First-principles data

Within r2SCAN+rVV10, pyrite-type PdSb2 is found to have an atomic volume of 22.8 Å^3/atom. Experiment gives PdSb2 (Pa-3) a volume of 22.51 Å³/atom (diffraction).

Within r2SCAN, Cu4 F13 K3 (No. 139) is found to have an atomic volume of 12.2 Å^3/atom.

Eu2 In1 Na1 S4 (No. 121) was studied in r2SCAN+rVV10, where its atomic volume equals 22.2 Å^3/atom.

LaMgAlTe4 (I222) was studied in r2SCAN, where its atomic volume equals 32.4 Å^3/atom.